Computed values

Ag3GeF7 in R3m, +1.5% uniaxial strain along [11-20] by DFT-PBEsol => energy relative to the unstrained cell 0.292 meV/atom, uniaxial stress, positive in tension 0.487 GPa
Ru3GaGe2 in P-6m2 by r2SCAN+SOC => density of states within about 0.4 eV of the Fermi level 1.119 states/eV per atom
vacancy-ordered double perovskite Cs₂PtCl₆, +0.8% [110] uniaxial strain by DFT-PBEsol (remark: without LO-TO splitting) => top optical phonon 334 cm-1; vs experiment: unstrained Cs2PtCl6 (Fm-3m): highest zone-centre phonon = 335 cm⁻¹ (powder, Raman)
ordered Cd₀.₅Hg₀.₅Se₀.₇₅Te₀.₂₅ in P3m1, no. 156 by Stillinger-Weber (force field) => bulk modulus 49 GPa